First-principles data

Q: What does GGA-PBE give for Cu8SrCs (space group No. 63)?
A: The crystal density is 5.98 g/cc, the energy relative to the most stable decomposition products is 120 meV atom⁻¹, the cohesive energy of the solid is 2.98 eV per atom and the DOS at E_F is 0.37 per eV per atom.

Task: estimate the r²SCAN+rVV10 result for Mo2KAs2 (space group No. 139) (ISPIN = 1).
Answer: formation energy from the elements -0.37 eV per atom

Q: What does a hybrid's calculation of manganese's light (HSE06 ΔSCF on r²SCAN+U's structure, scaled to measurement) give for MgInAlO4 (space group Imma)?
A: The spectral position of the Mn(IV) ²E line is 1.85 eV.

Q: What does a fit to the RPA's screening (on r²SCAN's bands) give for NaLi4Cl5 (space group R-3m)?
A: The inverse screening length is 1.29 Å⁻¹.

Q: What does HSE06+D3 give for ScBa2O3I (space group No. 129)?
A: The computed E_g is 4.33 eV.

Task: estimate the vdW-DF-cx result for SnBaI (space group No. 164).
Answer: formation energy from the elements -1.18 eV per atom

Q: What does HSE06+D3 give for Bi2YO2Cl5 (space group No. 63)?
A: The formation energy from the elements is -1.78 eV per atom.

Q: What does r²SCAN+rVV10 give for the (100) surface of OsLa2Li (space group No. 225)?
A: The work function φ is 2.82 eV.

Q: What does r²SCAN give for TiScN2 (space group No. 141)?
A: The formation energy from the elements is -2.04 eV per atom.

Task: estimate the r²SCAN result for Mo2AlCsO8 (space group No. 164).
Answer: net spin moment 0.00 μ_B/atom

Task: estimate the r²SCAN result for NiZrP (space group No. 194).
Answer: mean atomic volume 14.7 Å^3/atom

Q: What does LDA give for the anion-first Al3InAs4/Al3GaAs2Sb2 interface with Al3GaAs2Sb2 under +0% strain (remark: positive if it keeps its carrier in the second material)?
A: The VBM offset is 0.412 eV and the conduction band edge discontinuity at the interface is 0.226 eV.

Q: What does r²SCAN give for PtCs3H5 (space group No. 127)?
A: The net spin moment is 0.00 μ_B/atom.

Q: What does r²SCAN with broken-symmetry determinants give for OV (q = 0) in 3C-SiC with strain components (0%, 0%, −1%)?
A: The singlet–triplet gap (E_S − E_T) is 0.19 eV.

Q: What does PET-MAD, on structures that it relaxed and DFT didn't give for the (11-21) surface of GaMgLa (space group No. 189) (remark: on the LaGa side of (11−21), with the saddle 0.65 eV below the gas)?
A: The N2 dissociation barrier starting from the gas-phase molecule, with energies and relaxed structures from a machine-learned interatomic potential is 0.00 eV.

Q: What does r²SCAN give for the (112) surface of CdPd2Ba2 (space group No. 71)?
A: The work function φ is 2.40 eV.